First-principles data

We ran DFT (LDA) on AlBP2 (P-4m2) and found that its computed band gap is 0.48 eV. When a sheet of tin molybdenum sulfide SnMoS4 (+1% equibiaxial in-plane strain) is calculated with DFT (PBE), the computed band gap is 0.00 eV. We ran PW91 on InSb (indium(III) antimonide) (Pmmn, #59) and found that its computed band gap is 0.00 eV. Experiment gives InSb (zinc blende, F-43m) a band gap of 0.24 eV. We ran GLLB-SC on ordered Cd0.5Hg0.5BrI (P-4m2, #115) ([110] axis strained uniaxially by +1%) and found that its computed band gap is 2.22 eV. When ordered Sn0.5Si0.5O2 (Pmn2_1, #31) is calculated with hybrid DFT (HSE06), the computed band gap is 3.88 eV. When In4PAsSb2 (P3m1) is calculated with hybrid DFT (HSE06), the computed band gap is 0.00 eV. We ran DFT (PBE) on Ga6PSb5 (Cm) and found that its computed band gap is 0.00 eV. When GaN (gallium(III) nitride) (P6_3/mmc, #194) is calculated with HSEsol, the computed band gap is 2.29 eV. As measured, GaN (P63mc) has a band gap of 3.42 eV (direct). When MgSiO3 (magnesium metasilicate) (R32, #155) is calculated with LDA+U, the computed band gap is 5.01 eV. Measurements on MgSiO3 (enstatite, Pbca) find a band gap of 8.8 eV (300 K, normal-incidence specular reflectance). When PbCd4S4Se (I-4m2, #119) is calculated with HSEsol, the computed band gap is 1.84 eV. When TaMoS2Te2 (P-6m2, #187) (+1.6% [0001] uniaxial strain, lateral dimensions fixed) is calculated with rev-vdW-DF2, the computed band gap is 0.00 eV. We ran DFT (PBE) on the lanthanum palladium selenide LaPd3Se4 (Pm-3n, #223) (biaxial ε∥ = +0.75%, (110) plane) and found that its computed band gap is 0.00 eV. We ran GW (G₀W₀@PBEsol) on Zn3S2Se (P3m1, #156) (biaxial ε∥ = +2.4%, (11-20) plane) and found that its computed band gap is 1.94 eV. When the gallium aluminum nitride GaAl5N6 (P3m1, #156) is calculated with HSE06@PBE, the computed band gap is 4.17 eV. We ran HSE06@PBE on Zn2Ge2N3Cl3 (R3) and found that its computed band gap is 2.48 eV. When AlB3N4 (C2/m, #12) is calculated with AM05, the computed band gap is 2.66 eV. When the beryllium zinc oxide BeZnO2 (P3m1, #156) is calculated with GW (G₀W₀@PBE), the computed band gap is 3.96 eV. When Janus SnSSe is calculated with optB88-vdW, the computed band gap is 0.56 eV. Experiment gives SnSSe (alloy, P-3m1) a band gap of 1.59 eV (nanostructure, diffuse reflectance). When WMoTe4 (P-6m2) (at 4.5 GPa) is calculated with HSE06@PBE, the computed band gap is 0.84 eV. We ran HSE06@PBE on ordered Si0.5Ge2.5N4 (I-4, #82) (biaxial ε∥ = -1%, (001) plane) and found that its computed band gap is 3.54 eV. When tetragonal AIS (biaxial ε∥ = -2%, (110) plane) is calculated with DFT (r2SCAN), the computed band gap is 0.84 eV. In experiments on unstrained AgInS2 (chalcopyrite, I-42d), the band gap is 1.87 eV (300 K). We ran PBE+D3(BJ) on the niobium tungsten tantalum selenide NbWTa2Se8 (P3m1, #156) (under 6 GPa) and found that its computed band gap is 0.00 eV. We ran DFT (PBE) on the nickel hafnium oxide NiHfO3 (R-3, #148) (in the NiTiO3 lattice) and found that its computed band gap is 1.22 eV. We ran DFT (LDA) on AlN (P63/mmc) and found that its computed band gap is 1.88 eV. Measurements on AlN (P63mc) find a band gap of 6.1 eV (direct). We ran DFT (PBEsol) on ZnIn2Te4 (zinc indium telluride) (I-4, #82) (under 1.5 GPa) and found that its computed band gap is 0.90 eV. As measured, ZnIn2Te4 (I-4) at ambient pressure has a band gap of 1.4 eV (roughly, a direct gap, at an unstated temperature, by optical absorption). We ran DFT (PBE) on the molybdenum tungsten oxide MoWO5 (I4mm, #107) (under 3 GPa) and found that its computed band gap is 0.00 eV. We ran HSE06@PBE on ordered ZnS0.25Se0.5Te0.25 (I-4, #82) ([100] axis strained uniaxially by +2.25%) and found that its computed band gap is 2.00 eV. We ran hybrid DFT (HSE06) on BaScGeH (P3m1, #156) (in the BaAlGeH lattice) and found that its computed band gap is 1.57 eV. We ran hybrid DFT (HSE06) on ordered SnS0.5Se1.5 (P3m1, #156) (under 3 GPa) and found that its computed band gap is 0.87 eV. We ran rev-vdW-DF2 on hexagonal boron nitride and found that its computed band gap is 3.53 eV. Experiment gives it a band gap of 6.0 eV (hexagonal). We ran HSE06@PBE on the barium tin oxide BaSn3O4 (Cm, #8) and found that its computed band gap is 1.42 eV. When the yttrium germanide YGe3 (Cmcm, #63) ((001) in-plane biaxial strain of -3%, no out-of-plane cell relaxation) is calculated with DFT (r2SCAN), the computed band gap is 0.00 eV.